Computed values

* In₅Sn (#65): PBEsol atomic volume 25.7 Å³/atom
* Mg₂NiPd (#225): r2SCAN atomic volume 14.7 Å³/atom
* K₂BeO₂ (#139): r2SCAN atomic volume 18.1 Å³/atom
* ZrSi (Fm-3m): r2SCAN atomic volume 19.7 Å³/atom [experiment: ZrSi (Cmcm): volume = 17.49 Å³/atom (diffraction)]
* Pt4Ge4TeS3 (R3): r2SCAN atomic volume 18.1 Å³/atom
* CdZn₂S₂Se (#21), +0.5% biaxial strain in the (001) plane: HISS atomic volume 20.2 Å³/atom
* NaBiHf₂O₆ (#44), +1% uniaxial strain along [001]: MACE-MPA-0 (machine-learned potential) atomic volume 13.5 Å³/atom
* Co₄AlIn₂Ge (#47): PET-OMat-S (machine-learned potential) atomic volume 13.8 Å³/atom